K3 Sb1 Te3 (#198) by HSE06 -> theoretical minimum direct energy gap 2.42 eV
Cd4 O5 Zn1 (#166) by HSE06 -> theoretical minimum direct energy gap 1.22 eV, theoretical E_gap with SO coupling 1.09 eV, ρ_calc 8.01 g cm⁻³, ΔE vs. competing phases 55 meV per atom; vs experiment: Cd0.8Zn0.2O (alloy, Fm-3m): optical gap = 2.52 eV (film, Optical gap)
Mg11 O26 V6 (#2) by r2SCAN+U -> theoretical minimum direct energy gap 3.49 eV
As16 S17 (#1) by HSE06 -> theoretical minimum direct energy gap 2.53 eV
Hf3 O8 Sn1 (#1) by r2SCANh -> theoretical minimum direct energy gap 5.25 eV, ρ_calc 9.34 g cm⁻³, ΔE vs. competing phases 35 meV per atom
TaNbO4 (I41) by HSE06 -> theoretical minimum direct energy gap 1.50 eV
Na2 S2 Zn1 (#72) by r2SCAN -> theoretical minimum direct energy gap 3.10 eV
Al2 P1 Sb1 (#122) by r2SCANh -> theoretical minimum direct energy gap 1.94 eV, theoretical E_gap with SO coupling 1.85 eV, ρ_calc 3.51 g cm⁻³, ΔE vs. competing phases 41 meV per atom